Calculated properties

- Ga$_2$AlPAs$_2$ (Imm2), neutral P vacancy, 30-atom supercell: PW91 (remark: doubtful) net spin moment of the cell 0.326 μB, largest spin moment on one atom 0.031 μB
- zinc(II) iodide (P4$_2$/nmc): LDA (VWN) theoretical band gap 2.11 eV [experiment: ZnI2 (I41/acd): band gap 4.75 eV]
- HfSSe (P21/m), sheet, 2 layers: HSE06@PBE electron affinity 4.68 eV
- ScSbSTe$_2$ (R3m), atomically thin sheet, 1 monolayer: DFT (PBEsol) (remark: doubtful) electron affinity 3.44 eV
- In$_2$Ga$_3$AlN$_6$ (Cm), Ge incorporated on the In sublattice (site 2 of 2), 1 out of 6: BLYP theoretical widest gap near the Fermi level 1.326 eV, theoretical gap between filled and empty levels 0.000 eV
- Ga3PO7 (R3m): DFT (PBEsol) theoretical widest gap near the Fermi level 3.373 eV, theoretical gap between filled and empty levels 3.373 eV
- nantokite (copper monochloride), Te incorporated on the Cl sublattice, 1 out of 16: DFT (PBE) lattice constant a 5.471 Å, mean distance from the doped site to its 4 nearest neighbours 2.462 Å, change in volume per atom 2.530 %
- BiSbSe3 (R3m), sheet, 1 layer: PBEsol+D3(BJ) electron affinity 4.79 eV
- ordered SnS$_{1.5}$Se$_{0.5}$(110) slab (Imm2), 5.2 Å thick film: PET-OMat-S (machine-learned potential) surface energy 0.25 J/m²
- W, (001) film, about 8 Å thick, with Ag for the outermost W: PBE+rVV10L density of states within about 0.2 eV of the Fermi level 0.900 states/eV per atom
- indium mononitride(11$\bar{2}$0) slab, 5.3 Å thick film: SevenNet-0 (machine-learned potential) surface energy 1.21 J/m²
- Na$_2$PdC$_2$ (P$\bar{3}$m1), As incorporated on the C sublattice, 1 out of 12: WC (remark: doubtful: it includes the strain energy of another functional's geometry) substitution energy 1.82 eV
- titanium(III) bromide, atomically thin sheet: WC work function 4.91 eV
- alpha-Al2O3 (R-3c), (10-11) surface, 9.9 Å film: r2SCAN+D3(BJ) theoretical smallest direct gap 4.553 eV [experiment: bulk Al2O3 (R-3c): band gap 8.8 eV]
- NbSiAs (P4/nmm): DFT (r2SCAN) (remark: doubtful: it includes the strain energy of another functional's geometry) energy of formation -0.65 eV per atom
- Al2GaP3 (P3m1), Sn substituting for Al (site 2 of 2), 1 in 8: DFT (PBEsol) (remark: doubtful) net spin moment of the cell 0.000 μB, largest spin moment on one atom 0.000 μB